Within r2SCAN, a neutral Al-site vacancy in La₃FeAl₃Si₂ (P31m) (27-atom cell) is found to have a mean radial shift ⟨Δr⟩ of the defect's first neighbours (negative if inward) of 0.200 Å and a largest host-atom relaxation distance of 0.302 Å. Within optB86b-vdW, substitutional Ga on the Mg site (site 1 of 2) in β-magnesium molybdate (1 in 8) is found to have a net μ_spin per cell of 0.988 Bohr magnetons and a maximum local spin moment of 0.144 Bohr magnetons. The (10-10) surface plane of NaIrS₂ (P-3m1) (15.7 Å film) was studied in vdW-DF3-opt2, where its calculated minimum vertical band gap equals 0.210 eV. Within r2SCAN, Ti5Re2Mo (Pmm2) is found to have a mean Re–neighbor distance (8 nearest neighbors) of 2.677 Å. Substitutional Zr on the Y site in LaYAgZn (P4mm) (1 in 8) was studied in PBEsol, where its N(E) within ~0.4 eV of EF equals 0.937 states/eV per atom. Within HSE06, the (010) surface plane of Zr₂CoNi (P2₁/m) (6.0 Å film) is found to have a vacuum work function of 3.99 eV. Ag₉Cu (Pmmm) was studied in EAM (force field), where its bulk modulus K equals 107 GPa. Within PET-OMat-S (machine-learned potential), arsenic (C2/m) is found to have a volume per atom of 20.4 Å³ per atom. Measurements on As (R-3m) find a volume of 21.53 Å³/atom (diffraction). Within PBEsol, ordered Zn₀.₇₅Hg₀.₂₅Se (Cm) is found to have a volume per atom of 23.9 Å³ per atom. Substitutional Ag on the Cd site in CdHg₃STe₃ (Pmm2) (1 in 4) was studied in PBEsol, where its energy of substitution equals 1.13 eV. A neutral La-site vacancy (next to 2 Au and 5 Pt) in La₄Pt₃Au (Pmm2) (32-atom cell, from the pure elements) was studied in PET-OMat-S (machine-learned potential), where its formation energy equals 2.79 eV. ScBiSb2S6 (Cm) was studied in r2SCAN, where its conduction-band effective mass equals 0.60 m_e. A neutral Ga-on-Sb antisite (site 3 of 3) in Ga₅AlP₃Sb₃ (Pmm2) (24-atom cell) was studied in HSE06, where its calculated ε(lowest unoccupied) − ε(highest occupied) equals 0.000 eV. Au substituting for Cu (next to 6 Al and 6 Cu) in AgCu4Al3 (P3m1) (25% Au) was studied in GAM, where its N(E) within ~0.4 eV of EF equals 0.283 states/eV per atom. YNpSb₂ (P4/mmm) was studied in r2SCAN (remark: doubtful), where its elastic stiffness coefficient c44 equals 23.13 GPa and its Poisson's ratio (Voigt–Reuss–Hill average) equals 0.243. Within PBEsol, WN (I41md) is found to have a N(E) within ~0.4 eV of EF of 0.408 states/eV per atom.